Simulation summary

Calculations on the (010) surface of orthorhombic CsPbBr3 (space group Pnma) (4.5 Å film) with PBE+D3(BJ) (remark: doubtful: it includes the strain energy of another functional's geometry) yield a surface energy of 0.3 J/m2.

With DFT (PBE), we obtain for the (10-10) surface of wurtzite CuI (space group P63mc) (11.1 Å film) a surface energy of 0.1 J/m2.

Calculations on an orthorhombic indium(II) sulfide(001) slab (space group No. 58) (7.9 Å film) with DFT (PBE) (remark: doubtful: it includes the strain energy of another functional's geometry) yield a surface energy of 0.1 J/m2.

Calculations on a wurtzite aluminium arsenide(10-10) slab (space group No. 186) (7.0 Å film) with revPBE yield an electron affinity of 3.5 eV. In the lab, AlAs (F-43m) shows an electron affinity of 3.5 eV (300 K).

Calculations on CuPt-ordered InAlP2 with optB86b-vdW yield a computed widest gap near the Fermi level of 1.372 eV and a computed gap between filled and empty levels of 1.372 eV. In experiments on Al0.5In0.5P (alloy, F-43m), the smallest direct gap is 2.69 eV (film, 5 K).

Calculations on the (010) surface of IrPtGe2 (space group Pmn21) (11.0 Å film) with DFT (LDA) yield a computed band gap of 0.0 eV.

With DFT (LDA), we obtain for ZnHg2S2Se (space group No. 156) (remark: doubtful: it includes the strain energy of another functional's geometry) an energy of formation of -0.4 eV/atom.

With SevenNet-l3i5 (machine-learned potential), we obtain for a neutral Fe-on-Ni antisite (Fe_{Ni}) (site 2 of 2) in FeCoNi2B4 (space group No. 6) (32-atom cell, from the pure elements) a defect formation energy of -0.2 eV.

Calculations on a sheet of Ga2SeS (space group R3m) (3 layers) with revPBE+D3(BJ) (remark: doubtful) yield an ionization energy of 5.9 eV.

With PET-OMAD-S (machine-learned potential), we obtain for a δ-tungsten mononitride(11-20) slab (8.5 Å film) a surface energy of 1.9 J/m2.

Calculations on a lithium bismuthate(11-20) slab (space group No. 167) (10.9 Å film) with HSE06@PBE yield a computed band gap of 1.1 eV. Experiment gives bulk LiBiO3 (Pccn) an optical gap of 1.8 eV (diffuse reflectance).

With HSE06@PBE, we obtain for a GeSiO4(110) slab (space group No. 109) (8.7 Å film) a computed smallest direct gap of 4.607 eV.

Calculations on the (100) surface of SnSiO4 (space group P-421m) (8.9 Å film) with HSE06@PBE yield an ionization energy of 9.0 eV.

With DFT (PBE), we obtain for a wurtzite gallium monoarsenide(11-20) slab (12.0 Å film) an electron affinity of 3.9 eV. In experiments on GaAs (cubic, F-43m), the electron affinity is 4.07 eV.

Calculations on a ScInO3(0001) slab (space group No. 148) (9.6 Å film) with HSEsol yield an electron affinity of 3.0 eV.

With DFT (PBEsol), we obtain for In3Sn (space group No. 8) a shortest distance between two atoms of 2.831 Å.